Formula  Space group  observed  Functional  Volume [Å³/atom]
CuMgF4  I41md  -  DFT-r2SCAN  11.0
tetragonal LaTcGe  P4/nmm  -  DFT-r2SCAN  22.7
trigonal Pb$_2$MgF$_6$  P$\bar{3}$  -  DFT-r2SCAN  13.4
tetragonal YOs$_4$B$_4$  P4$_2$/nmc  -  DFT-r2SCAN  11.9
monoclinic Hg$_4$S$_3$  C2  -  DFT-r2SCAN  25.7
PdBi  P-43m  PdBi (P63/mmc): volume = 22.04 Å³/atom (diffraction)  DFT-r2SCAN  22.3
monoclinic Ag$_2$Se (silver(I) selenide)  P2$_1$/c  Ag2Se (P212121): volume = 19.86 Å³/atom (290 K, diffraction)  DFT-r2SCAN  20.4
orthorhombic FeSeO$_4$ (ferrous selenate)  Cmcm  -  r2SCAN+U  12.6
rocksalt rubidium fluoride  Fm$\bar{3}$m  volume = 22.43 Å³/atom (diffraction)  DFT-r2SCAN  22.4
tetragonal CoVO$_4$  I4$_1$md  -  r2SCAN+U+rVV10  9.1
rhombohedral NaCrTc$_2$O$_6$  R3  -  r2SCAN+U  10.9
monoclinic K$_2$Mn$_5$O$_{10}$  C2/m  -  r2SCAN+U  11.5
tetragonal Sc$_3$Rh$_5$B$_2$  P4/mbm  volume = 13.68 Å³/atom (diffraction)  DFT-PBE  14.0
rhombohedral La$_2$PtI$_2$  R$\bar{3}$m  -  r2SCAN+rVV10  35.2
gamma-FeO(OH)  Cmc21  volume = 9.32 Å³/atom (diffraction)  r2SCAN+U  9.3
trigonal Nb$_2$CBi$_2$  P$\bar{3}$m1  -  DFT-r2SCAN  21.2